When rhombohedral KBrCl2 (space group #166) is calculated with r2SCAN, the calculated band gap Eg is 2.5 eV.
We ran optB86b-vdW on SnSiO4 (space group Pnc2) and found that its calculated band gap Eg is 2.4 eV.
When zircon scandium vanadate is calculated with evGW@r2SCAN, the calculated band gap Eg is 5.5 eV. When ScVO4 (I41/amd) is measured, the optical gap is 3.49 eV (77 K, lowest band of the luminescence excitation spectrum).
We ran vdW-DF-cx on tetragonal LaSc2Ni (space group #123) and found that its calculated band gap Eg is 0.0 eV.
When Ca2RhAgN (space group P4/mmm) is calculated with PBEsol, the calculated band gap Eg is 0.0 eV.
We ran HSE12s on orthorhombic Nb3B4 (space group #71) and found that its calculated band gap Eg is 0.0 eV. When it is measured, the band gap is 0 eV (metallic, no gap).
When tetragonal OF2 (oxygen difluoride) (space group #141) is calculated with HSE06+D3(BJ), the calculated band gap Eg is 6.3 eV.
We ran HSE06+D3(BJ) on trigonal Zr2Pt2Se7Te (space group #156) (+1% uniaxial strain along [1-100]) and found that its calculated band gap Eg is 0.0 eV.
When orthorhombic Si2Ge3C (space group #44) (at 5 GPa) is calculated with PBEsol, the calculated band gap Eg is 0.0 eV.
When tetragonal CaPt3B (space group #99) is calculated with HSEsol, the calculated band gap Eg is 0.0 eV.
We ran HSE06 on rhombohedral BeZnTe2 (space group #160) (+4.5% biaxial strain in the (0001) plane) and found that its calculated band gap Eg is 2.4 eV.
We ran r2SCAN on ScRhFeCd (space group F-43m) and found that its calculated band gap Eg is 0.0 eV.
We ran DD-PBE0 on Ca4PoTe3 (space group Pm-3m) and found that its calculated band gap Eg is 2.4 eV.
When cubic LiTaRuSi (space group #216) is calculated with Hartree-Fock, the calculated band gap Eg is 6.4 eV.
We ran HSE06 on LiNO3 (space group R-3c) and found that its calculated band gap Eg is 5.2 eV.
When tetragonal Ga2AlPAs2 (space group #119) (at 2 GPa) is calculated with B3PW91, the calculated band gap Eg is 2.5 eV.
When ferroelectric lithium tantalate (-0.8% biaxial strain in the (10-10) plane) is calculated with HSE06, the calculated band gap Eg is 5.4 eV. Measurements on unstrained LiTaO3 (R3c) find a band gap of 4.7 eV.
We ran HSE06 on NaAlAsH (space group P63mc) (+1% uniaxial strain along [11-20]) and found that its calculated band gap Eg is 2.7 eV.
When hexagonal FrScTe2 (space group #194) is calculated with rVV10, the calculated band gap Eg is 0.8 eV.
When LaIrAs (space group I41md) is calculated with MN15-L, the calculated band gap Eg is 0.0 eV. In experiments on LaIrAs (I41md), the band gap is 0 eV (a metal, no gap).
We ran r2SCAN on orthorhombic Zn4SeS2Te (space group #25) and found that its calculated band gap Eg is 1.7 eV.
When MgHgZnTe3 (space group P2) is calculated with r2SCANh, the calculated band gap Eg is 0.9 eV.
When rhombohedral Ti2CS (space group #160) (on the lattice of Hf2CS) is calculated with HSE06, the calculated band gap Eg is 0.0 eV. In the lab, unstrained Ti2CS (MAX phase, P63/mmc) shows a band gap of 0 eV (a metal, no gap).
When hexagonal MoN (molybdenum mononitride) (space group #194) (at 1.5 GPa) is calculated with r2SCAN, the calculated band gap Eg is 0.0 eV. When MoN (phase not stated) at ambient pressure is measured, the band gap is 0 eV (a metal, no gap).
We ran LDA on Mg2Si2PSbAs2 (space group C2) (-1.5% biaxial strain in the (001) plane) and found that its calculated band gap Eg is 0.9 eV.
When tetragonal Sr3STe2 (space group #139) is calculated with SCAN, the calculated band gap Eg is 2.2 eV.
We ran HSE06 on orthorhombic CdP2 (cadmium diphosphide) (space group #33) (+2.4% biaxial strain in the (001) plane) and found that its calculated band gap Eg is 2.1 eV. As measured, unstrained CdP2 (P43212) has a band gap of 2.06 eV (single crystal, 300 K).
We ran rVV10 on trigonal Zr2SSeTe2 (space group #156) (at 0.5 GPa) and found that its calculated band gap Eg is 0.0 eV.
We ran MGGAC on monoclinic AlSbO4 (aluminum antimonate) (space group #4) and found that its calculated band gap Eg is 4.2 eV.
We ran RS-DDH on tetragonal LiBSe2 (space group #122) and found that its calculated band gap Eg is 3.1 eV.
We ran HSE06 on chalcopyrite zinc silicon nitride (at 10 GPa) and found that its calculated band gap Eg is 4.7 eV.
We ran PBEsol+DMFT on RuAl3 (space group P4/nmm) and found that its calculated band gap Eg is 0.0 eV.